Simulation summary

Calculations on ZnRhF5 (C2/c) with r²SCAN yield a distance to the next valence band of 0.11 eV.
Calculations on Sc5AsS5 (C2/m) with r²SCAN yield a mean Bader basin volume (Sc) of 10.5 Å³, a mean Bader basin volume (As) of 28.1 Å³ and a mean Bader basin volume (S) of 27.2 Å³.
With r²SCAN+rVV10, we obtain for Bi4As2Se3 (P-3m1) a field gradient Vzz (As) of 0.049 ×10²¹ V/m², a field gradient's asymmetry (As) of 0.00, a quadrupole coupling size (As) of 0.372 MHz and a highest NQR line (As) of 0.186 MHz.
Calculations on Hf3Pd12Zn (P4/mmm) with r²SCAN yield a mean interband ε2 from 800 to 2500 nm of 16.
Calculations on GdNiSi2 (Cmcm) with r²SCAN yield a quadrupole coupling size (Ni) of 2.57 MHz and a highest NQR line (Ni) of 1.42 MHz.
With GW (G₀W₀@r²SCAN), we obtain for tellurium trioxide (Pnna) a computed least direct gap of 4.00 eV, a quasiparticle weight at valence top of 0.76, a quasiparticle weight at conduction bottom of 0.81, a computed band gap with spin-orbit coupling of 4.01 eV and a computed least direct gap with spin-orbit coupling of 4.01 eV. As measured, TeO3 (R-3c) has a band gap of 3.1 eV (reanalysis of a published diffuse reflectance spectrum).
Calculations on Y3Ag3HfTe8 (R-3m) with r²SCAN+rVV10 yield a gap slope with pressure of -58.2 meV/GPa, a computed gap slope with log volume of 2.75 eV, a computed least direct gap slope with log volume of 2.50 eV and a hydrostatic bulk modulus of 47.3 GPa.
Calculations on PaVO4F (C2/m) with r²SCAN yield a volume of 15.2 Å³/atom.
Calculations on Mn2FeO4 (C2/m) with r²SCAN+U yield a mean Bader basin volume (Mn) of 8.3 Å³, a mean Bader basin volume (Fe) of 10.0 Å³ and a mean Bader basin volume (O) of 12.6 Å³.
Calculations on C12H16CaCl2N4O4 (C2/c) with r²SCAN+rVV10 yield a quadrupole coupling size (Cl) of 4.29 MHz and a highest NQR line (Cl) of 2.29 MHz.
With r²SCAN, we obtain for La2Rh3PdSb4 (P-4m2) a mean interband ε2 from 800 to 2500 nm of 26.
Calculations on Mn3Fe (Immm) with r²SCAN yield an elastic constant (C44) of 90.4 GPa, an elastic constant (C55) of 115 GPa and an elastic constant (C66) of 121 GPa.
Calculations on Mg4RhIrSi2 (P-6m2) with r²SCAN yield a nearest neighbours (Ir–Si) of 2.41 Å, a nearest neighbours (Rh–Si) of 2.41 Å, a nearest neighbours (Mg–Ir) of 2.81 Å and a nearest neighbours (Mg–Si) of 2.81 Å.
With r²SCAN, we obtain for BaCu6Sn2 (P4/mmm) a mean Bader charge (Ba) of 1.21 e, a mean Bader charge (Cu) of -0.09 e and a mean Bader charge (Sn) of -0.35 e.
Calculations on CaCu5-type GdFe5 (P6/mmm) with r²SCAN yield a resistivity times mean free path along worst axis of 15.6 ×10⁻¹⁶ Ω m² and a spin polarisation of current of 52 %.
Calculations on Sc5Sn3As (P63/mcm) with r²SCAN yield a states at the Fermi level per eV per atom of its element (Sc 3d) of 0.46, a states at the Fermi level per eV per atom of its element (Sn 5s) of 0.005, a states at the Fermi level per eV per atom of its element (Sn 5p) of 0.10, a states at the Fermi level per eV per atom of its element (As 4s) of 0.007 and a states at the Fermi level per eV per atom of its element (As 4p) of 0.13.
With r²SCAN, we obtain for Li3CmSb2 (P-3m1) an energy of formation of -0.93 eV/atom.
With r²SCAN, we obtain for ScNi2Sn (P63/mmc) (remark: metallic, and in good metals electrons carry most of the heat) a bulk over shear modulus of 2.39, a longitudinal sound speed of 5.31 km/s, a transverse sound speed of 2.75 km/s, a mean sound speed of 3.08 km/s, a Debye temperature of 368 K and a minimum lattice thermal conductivity of 0.97 W/(m K).
With r²SCAN, we obtain for Pt6Cu5Si (Immm) a plasma frequency of 5.79 eV, a rms Fermi velocity of 6.95 ×10⁵ m/s, a resistivity times mean free path of 10.8 ×10⁻¹⁶ Ω m², a lowest plasma frequency of 5.31 eV, a highest plasma frequency of 6.41 eV and a resistivity times mean free path along best axis of 9.08 ×10⁻¹⁶ Ω m².
Calculations on CaLa6Te8 (Fm-3m) with r²SCAN+rVV10 yield a bulk modulus of 51 GPa.
Calculations on YMg2Pd9 (P4/mmm) with r²SCAN yield a reflectance (450 nm) of 58 %, a reflectance (550 nm) of 53 %, a reflectance (633 nm) of 50 % and a reflectance (650 nm) of 50 %.
With r²SCAN+rVV10, we obtain for Rb2AsP2 (Fmmm) a nearest neighbours (P–P) of 2.15 Å, a nearest neighbours (As–P) of 2.28 Å and a nearest neighbours (Rb–P) of 3.50 Å.
Calculations on Ba4CuZn3 (Pmm2) with r²SCAN yield an electrons per atom (filled shells, Ba 5p) of 6.0, a band centre from the Fermi level (filled shells, Ba 5p) of -14.31 eV, an electrons per atom (filled shells, Cu 3d) of 9.9, a band centre from the Fermi level (filled shells, Cu 3d) of -2.74 eV, an electrons per atom (filled shells, Zn 3d) of 10 and a band centre from the Fermi level (filled shells, Zn 3d) of -7.17 eV.
With r²SCAN, we obtain for MgAuZn4 (Cmcm) a resistivity times mean free path along worst axis of 12.9 ×10⁻¹⁶ Ω m².